C4H18Cl2CuN10O2 (P-1): calculated and measured properties

Volume
- calculated, r²SCAN+rVV10: 9.04 Å³/atom
- expt.: 9.74 Å³/atom (diffraction)